Simulation summary

1. Bi2Pd5 (#2), neutral Pd_i center, simulation box of 28 atoms: r2SCAN electronic density of states near the Fermi level (within about 0.4 eV) 0.479 states/eV per atom
2. MgBiS2Br, (100) film, about 13 Å thick (on the ordered crystal's own axes), with La for the outermost Bi: WC conduction band minimum below the vacuum level 1.73 eV
3. In5N2P2Sb (#119): PET-OMAD-S (machine-learned potential) arithmetic mean of the Voigt and Reuss shear moduli 25.89 GPa, VRH-averaged elastic modulus E 69.76 GPa, C11 112.8 GPa, C12 53.25 GPa, C13 63.34 GPa, C33 98.46 GPa
4. InAg2Au (#164): PET-OMat-S (machine-learned potential) ΔH_f 0.00 eV per atom
5. Ba2TiSe4 (P21/m), neutral O interstitial, 28-atom cell: r2SCAN+D3(BJ)-ATM calculated width of the largest electronic gap close to E_F 2.143 eV, calculated gap between the highest occupied and lowest unoccupied levels 2.143 eV
6. ZrTiSiGe (Pm), neutral Zr-on-Ti antisite (7-fold site), 32-atom cell: BEEF-vdW (remark: doubtful: the average over energy may be far from the value at the Fermi level itself, and can even change the other way) electronic density of states near the Fermi level (within about 0.4 eV) 0.431 states/eV per atom
7. Zn4Cd6Se2Te5S3 (#6): Stillinger-Weber (force field) mean atomic volume 27.5 Å^3/atom
8. AuCo2S4 (#141), neutral V_Co center, simulation box of 28 atoms: PBEsol+DMFT max. long-lived d moment (PM state) 0.164 μB, maximum equal-time d-shell moment 1.377 μB
9. AuTi4N3 (#194): PBEsol electronic density of states near the Fermi level (within about 0.4 eV) 0.445 states/eV per atom
10. Ti5Si3 (I4/mcm), neutral B interstitial, 32-atom cell, Si-rich: PBEsol E_form 0.59 eV
11. V2Nb3HfN6 (#156), Pb_Hf center, site fraction 1/4: r2SCAN+SOC (remark: doubtful: it includes the strain energy of another functional's geometry) substitution energy 7.03 eV
12. Al6Cu2RuW (#38): r2SCAN+SOC calculated band-gap energy 0.00 eV
13. CdCl2-type CdBr2 (R-3m): r2SCAN+D3(BJ) calculated direct band gap 3.587 eV [measured: band gap 4.5 eV]
14. Mo3WSe6Te2 (#8), Bi_Se center (site 1 of 3), site fraction 1/12: HSE06 (remark: doubtful: it includes the strain energy of another functional's geometry) substitution energy 2.29 eV
15. La2Ca3 (#166), neutral La_Ca center (next to 12 Ca), 35-atom supercell, Ca-rich conditions: PBEsol E_form 0.36 eV
16. CoIr4 (#87): PET-OMat-S (machine-learned potential) mean atomic volume 13.8 Å^3/atom
17. MoNb5 (110) (#123), film 9.2 angstroms in thickness: r2SCAN surface energy γ 2.35 J/m²
18. β-Ti3Au (Pm-3n), Pd substituting for Ti, 1 in 24: r2SCAN electronic density of states near the Fermi level (within about 0.4 eV) 0.954 states/eV per atom
19. V2BiYO8 (100) (#119), film 10.8 angstroms in thickness: SOGGA VBM depth below vacuum 7.13 eV
20. AlGa5InAs7 (#160), neutral V_Ga center (site 2 of 5), simulation box of 42 atoms: GAM (remark: doubtful: the moment doesn't fit the electron count, so bands are partly filled on this k-mesh) net magnetic moment of the simulation cell (spin only) 1.433 μB, maximum local spin moment 0.156 μB
21. CrTi3Cu2S8 (#166), N_S center (next to 1 Cu and 3 Ti), site fraction 1/16: r2SCAN (remark: not the ground state) lattice parameter a 6.959 Å, unit-cell edge length c 17.13 Å, average distance from the impurity site to the 4 nearest atoms 2.002 Å, change in average atomic volume -2.981 %
22. SnAu6Rb2Si (#160): revTPSS (remark: doubtful: it includes the strain energy of another functional's geometry) ΔH_f -0.11 eV per atom
23. V2CS (P63/mmc), Mg substituting for V, 1 in 16: MACE-MPA-0 (machine-learned potential) substitution energy 1.53 eV
24. D024 Pd3Ti: HISS (remark: doubtful: the average over energy may be far from the value at the Fermi level itself, and can even change the other way) electronic density of states near the Fermi level (within about 0.4 eV) 0.226 states/eV per atom
25. Y2MgF8 (110) (#12), film 11.0 angstroms in thickness: vdW-DF-cx (remark: doubtful: it includes the strain energy of another functional's geometry) surface energy γ 1.23 J/m²
26. AlFeF6 (#148), neutral Fe_Al center, simulation box of 32 atoms: r2SCAN+rVV10 net magnetic moment of the simulation cell (spin only) 25 μB, maximum local spin moment 4.217 μB
27. AlGa5Te6 (Cm): r2SCAN+D3(BJ) directional harmonic mean hole mass ⟨1/m_h*⟩⁻¹ 0.247 m₀, arithmetic mean of the Voigt and Reuss shear moduli 16.75 GPa, VRH-averaged elastic modulus E 41.14 GPa, formation energy referenced to the R-3m phases of GaTe and AlTe -4.644 meV/atom, polycrystalline Poisson's ratio ν (Hill average) 0.229
28. In2NiY (#63): r2SCAN mean atomic volume 20.6 Å^3/atom [measured: volume 20.52 Å³/atom (diffraction)]
29. AlRuTi4N2 (11-20) (#187), film 5.9 angstroms in thickness: PBEsol electronic density of states near the Fermi level (within about 0.2 eV) 0.653 states/eV per atom
30. CaMgS2 (Cmcm), (001) surface, 8.2 Å film: PBEsol VBM depth below vacuum 5.15 eV
31. Si20C19Br (#156): r2SCAN (remark: doubtful) calculated width of the largest electronic gap close to E_F 0.539 eV
32. In5RuLa (#123), neutral V_Ru center, simulation box of 28 atoms: r2SCAN+SOC electronic density of states near the Fermi level (within about 0.4 eV) 0.396 states/eV per atom